Calculated properties

With r2SCAN meta-GGA, we obtain for InLiSb2 in P-421m, no. 113 a V/N of 26.9 A^3/atom.
With r2SCAN meta-GGA, we obtain for WTa9 in Cmme, no. 67 a V/N of 17.8 A^3/atom.
Calculations on ScAgBaTe3 in Cmcm, no. 63 with r2SCAN meta-GGA yield a V/N of 31.0 A^3/atom.
Calculations on AlCo2Cu3O6 in C2/m, no. 12 with r2SCAN+U yield a V/N of 9.9 A^3/atom.
With r2SCAN meta-GGA, we obtain for tetragonal GeP in I4mm a V/N of 17.9 A^3/atom. When GeP (C2/m) is measured, the volume is 20.75 Å³/atom (90 K, diffraction).
Calculations on YNaO2 in R-3m, no. 166 with r2SCAN meta-GGA yield a V/N of 13.8 A^3/atom. Experimentally, YNaO2 (C2/c) has a volume of 13.62 Å³/atom (diffraction).
With HSE06 hybrid DFT, we obtain for NbMgLi5P4 in P-42m, no. 111 a V/N of 17.7 A^3/atom.
Calculations on In4MgSe6 in P-3m1, no. 164 with HSE06+D3 yield a V/N of 26.8 A^3/atom.